{"compound": "cubic MgPtCuIn(110) slab", "space_group": "#216", "system": "film thickness 6.7 Å", "method": "r2SCAN meta-GGA", "density of states within about 0.2 eV of the Fermi level [states/eV per atom]": 0.403}
{"compound": "orthorhombic NbPtGe", "space_group": "#62", "method": "r2SCAN meta-GGA", "lattice constant a [Å]": 6.525, "lattice constant b [Å]": 3.903, "lattice constant c [Å]": 7.553, "density [g/cm³]": 12.45, "mean distance to the nearest neighbour [Å]": 2.526, "shortest distance between two atoms [Å]": 2.440, "measured": "a = 6.447, b = 3.927, c = 7.502 Å (powder XRD, on the paper's own axes)"}
{"compound": "orthorhombic HfTiSi4(110) slab", "space_group": "#51", "system": "film thickness 7.6 Å", "method": "GGA-PBEsol", "surface energy [J/m²]": 1.85}
{"compound": "TaPt8", "space_group": "I4/mmm", "system": "(110) surface, 11.8 Å film", "method": "r2SCAN meta-GGA", "mean distance to the nearest neighbour [Å]": 2.706, "distance between the film's outermost nuclei [Å]": 9.816, "shortest distance between two atoms [Å]": 2.664}